DFT results

[r2SCAN] Ni2ZnGe3 in C222_1: bulk modulus = 131 GPa
[r2SCAN] NbGe in P2_13: magnetic moment = 0.00 μB/atom
[r2SCAN] Cs2Zn3Te2S2 in Ima2: density = 4.65 g/cm³, energy above competing phases = 50 meV/atom, cohesive energy = 2.79 eV/atom
[r2SCAN] PdBi2 in Fm-3m: volume = 26.3 Å³/atom [expt.: PdBi2 (I4/mmm): volume = 24.46 Å³/atom (diffraction)]
[r²SCAN+rVV10] TlHoTe2 in R-3m: shear modulus = 23 GPa, Young's modulus = 56 GPa
[r²SCAN+rVV10] Li5InAs2Te in I-4m2: volume = 20.4 Å³/atom
[r2SCAN] Sr2CoAlO6 in Fm-3m, (311) surface plane: surface energy = 1.13 J/m2
[r²SCAN+rVV10] ordered Rb0.5Na0.5InTe2 in P4/mcc: calculated least direct gap = 1.29 eV
[r²SCAN+rVV10] GaGe3As4 in P4_332: volume = 24.4 Å³/atom
[r2SCAN] LiSiB6 in Cmce, gap: HSE06, wavelength: 589, thickness: 500: calculated Kane energy of the transition across the least direct gap = 1.20 eV
[r2SCAN] In4Hf9N6 in P-3m1: bulk modulus = 167 GPa
[HSE06] Ca2La2NiO6(O2) in P2_1/c: calculated band gap = 2.76 eV
[r2SCAN] BaGa4O7 in C2/c: calculated band gap = 3.09 eV
[the study of a defect (r²SCAN, along one configuration coordinate)] Li7Ba6Cu3MgGe4Si2S24 in P1, phosphorus dopant on a sulfur site: defect's Huang-Rhys factor = 7.1
[r2SCAN] Nb5S4 in I4/m, (110) surface plane: work function = 3.48 eV
[HSE06] ZrGe7O16 in I-4: calculated band gap = 5.84 eV
[r²SCAN+rVV10] ordered Ta0.5Nb0.5Si2 in F222: volume = 14.5 Å³/atom
[r²SCAN+rVV10] Y2TeSe in P63/mmc: surface energy of the lowest termination of the easiest face = 0.83 J/m²
[r²SCAN+rVV10] SiPSe in Pnna: magnetic moment = 0.00 μB/atom
[r2SCAN] KMo3O6 in P-1: formation energy = -2.06 eV/atom
[r2SCAN] LuScPd2 in Fm-3m: volume = 18.9 Å³/atom
[LDA] ordered NiGe0.5Si0.5 in Pmn2_1: bulk modulus = 181 GPa
[HSE06] Ce2AlN3 in C2/c: calculated band gap = 1.62 eV
[r2SCAN] Zr3W2N6 in R-3m, (0001) surface plane: work function = 6.86 eV
[r2SCAN] Be15Tl2Ge15P32 in P-4, (111) surface plane: surface energy = 1.12 J/m2
[r2SCAN] CaMn2P2 in P-3m1, hydrogen interstitial: binding energy of one added H atom = -0.56 eV, volume that one added H atom takes up = -0.6 Å³, change of the cell's net moment with one H atom added = 1 μB
[r²SCAN+U] orthorhombic LaVO3: density = 6.49 g/cm³, energy above competing phases = -61 meV/atom
[r²SCAN+rVV10] LiCa2InAs2Te in C2/m, neutral vacant tellurium site: change of the net moment by a vacancy = 0.97 μB
[r2SCAN] Ni3Al2Si3 in P4/nmm, (115) surface plane, nonmagnetic calculation: surface energy = 1.61 J/m2
[r2SCAN] NdYGaAlO6 in P-1, (010) surface: surface energy = 1.54 J/m2
[r2SCAN] ZrNiSn half-Heusler, temperature: 300, doping: 20: complexity factor with 10²⁰ electrons per cm³ at 300 K = 4.6, ratio of the best axis's peak power factor with electrons at 300 K to the worst axis's at that doping = 1.0, complexity factor with 10²⁰ holes per cm³ at 300 K = 4.9, ratio of the best axis's peak power factor with holes at 300 K to the worst axis's at that doping = 1.0
[r²SCAN+rVV10] RbAlF4 in P4/mbm: bulk modulus = 57 GPa